Calculated properties

Compound; Symmetry; Case; experimental value; Theory; Remark; Result
Cd2Bi2S4IBr; Cm; -; -; MACE-MPA-0 (machine-learned potential); -; "transverse speed of sound in a polycrystal 1.525 km/s; elastic Debye temperature 167.0 K"
Ta₃In₅; Im3̄m; -; -; DFT-PBEsol; doubtful: the cell and its end members may not have kept one structure; energy of mixing from Ta and In in the Im-3m structure 388.7 meV/atom
InGaS₃(101̄0) surface; R32; 5.5 Å film; bulk InGaS3 (P61): band gap 2.73 eV (imaging spectroscopic ellipsometry); HSE06@PBE; -; calculated band gap 3.03 eV
ordered Hf₀.₅Ti₀.₅GeSi(100) surface; C2; 8.7 Å film; -; PW91; -; work function 4.09 eV
HfSnS₄; P2/m; -; -; rev-vdW-DF2; -; calculated band gap 0.00 eV
ordered In₀.₅Ga₀.₅O; -; cadmium-for-indium substitution in a sheet, 11.1% Cd; -; PBEsol+D3(BJ); doubtful: the moment doesn't fit the electron count, so bands are partly filled on this k-mesh; "net spin moment of the cell 0.500 μB; largest spin moment on one atom 0.093 μB"
ZrHfCN; P4/mmm; neutral nitrogen vacancy, 32-atom cell, from the pure elements; -; DFT-PBE; doubtful: it includes the strain energy of another functional's geometry; formation energy 3.62 eV
In₂WO₆(001) surface; P4₂/mnm; 19.3 Å film; -; WC; -; electron affinity 3.48 eV
Ti2Sb; I4/mmm; (001) surface, 22.2 Å film; -; DFT-PBE; -; surface energy 0.90 J/m2
MgCdTe2; R3m; (11-20) surface, 13.9 Å film; -; r2SCAN+rVV10; -; electron affinity 3.74 eV
ordered AlP₀.₅Sb₀.₁₂₅As₀.₃₇₅; R3m; -; -; PET-MAD-S 1.6 (machine-learned potential); -; "elastic constant C44 35.71 GPa; highest zone-centre vibration of the computed cell 409.7 cm⁻¹; energy of mixing from Al2PAs and Al2PSb in the R3m structure 11.49 meV/atom"
GaAl₂PAs₂; P3m1; -; -; DFT-PBE; -; volume 22.8 Å³/atom
ordered HfS₀.₅Se₁.₅; Pm; -; -; DFT (LDA); -; electron effective mass 0.44 m_e
Ni₂B(101) surface; I4/mcm; 6.4 Å film; -; PBE+rVV10L; -; density of states within about 0.2 eV of the Fermi level 0.654 states/eV per atom
Sn₃SSe₅; -; chlorine-for-selenium substitution (site 4 of 5) in a sheet, 1 in 15; -; DFT-PBEsol; -; substitution energy -0.90 eV
Au₂Cu(0001) surface; P3̄m1; 6.6 Å film; -; DFT-PBEsol; -; "mean distance to the nearest neighbour 2.660 Å; distance between the film's outermost nuclei 4.184 Å; shortest distance between two atoms 2.660 Å"
Pb₂SeSO₆; -; 2D sheet; -; HSEsol; doubtful; electron affinity 1.88 eV
CoNiGeSi; P2₁; -; -; PET-OMat-S (machine-learned potential); -; volume 11.9 Å³/atom
SiC(100) surface; Pmma; 7.5 Å film; SiC (phase not stated): mean surface energy 2.8 J/m² (ceramic); DFT-r2SCAN; -; surface energy 1.84 J/m2
CrB-type NiB; -; copper-for-nickel substitution, 25% Cu; -; r2SCAN+rVV10; -; density of states within about 0.4 eV of the Fermi level 0.336 states/eV per atom
O'3-NaNiO2; C2/m; (100) surface, 5.0 Å film; -; optB88-vdW; doubtful: the cells may differ in a second way, such as a distortion that only some of them made, so their differences needn't come from the stated change; electron affinity 6.29 eV
ordered Sn₀.₅Si₀.₅(100) surface; Pmma; 10.5 Å film, hydrogen-capped; -; DFT (LDA); -; electron affinity 3.71 eV
cubic BaZrO3; Pm-3m; -; volume 14.73 Å³/atom (diffraction); MACE-MPA-0 (machine-learned potential); -; volume 15.4 Å³/atom
TiNb; I4₁/amd; -; -; DFT-PBEsol; -; volume 16.9 Å³/atom